DFT results

HSE06 gives Ac$_2$BeO$_4$ in C2/m a volume per atom of 14.1 Å³ per atom.

r2SCAN predicts that Mn$_2$Fe$_2$Co in P4/nmm has a net magnetic moment μ of 0.00 μB/atom.

r2SCAN gives CsTlCl$_3$ (cesium thallium trichloride) in Fm$\bar{3}$m a modulus of rigidity of 7 GPa and a Young modulus of 18 GPa.

r2SCAN gives HfO$_2$ (hafnium(IV) oxide) in R$\bar{3}$ a ρ of 5.66 g/cc, a signed distance to the hull of all other phases (positive above) of 266 meV/atom and a cohesive energy of 7.55 eV/atom. When HfO2 (phase not stated) is measured, the cohesive energy is 7.815 eV per atom (heats of formation). When HfO2 (tetragonal, P42/nmc) is measured, the density is 10.01 g/cm³ (theoretical density).

r2SCAN+rVV10 gives SmSI-type hafnium chloronitride a net magnetic moment μ of 0.00 μB/atom.

PBE gives TaOs in Pm$\bar{3}$m a net magnetic moment μ of 0.00 μB/atom.

r2SCAN+U fit to orders, Monte Carlo gives perovskite rubidium trifluoromanganate in Pm$\bar{3}$m (transition: Néel) a Néel temperature from energy mapping of 76 K. In the lab, it shows a Néel temperature of 82.6 K.

r2SCAN+U predicts that Hg$_2$FeWO$_6$ in C2/m has a theoretical E$_g$ of 2.02 eV.

PBE gives NaCr$_2$O$_4$ in C2/m a largest site-resolved magnetic moment of 1.96 μB, a volume magnetization μ$_{0M}$ of 0.00 T, a spin polarization ratio at the Fermi energy (absolute value) of 0.0 % and an energy by which FM order is favored over the best competing order of -9 meV per magnetic atom.

r2SCAN gives HfRuTe in F-43m a modulus of rigidity of 67 GPa and a Young modulus of 175 GPa.

PBE gives Na$_2$Hg$_2$MnS$_4$ in P4$_2$/n a largest site-resolved magnetic moment of 4.10 μB, a volume magnetization μ$_{0M}$ of 0.00 T and an energy by which FM order is favored over the best competing order of -4 meV per magnetic atom.

HSE06 predicts that chalcopyrite silver thioaluminate in I$\bar{4}$2d has a theoretical E$_g$ of 3.14 eV. As measured, it has a band gap of 3.19 eV (the energy of the direct band-edge exciton, at 300 K, by thermoreflectance spectroscopy, on a single crystal).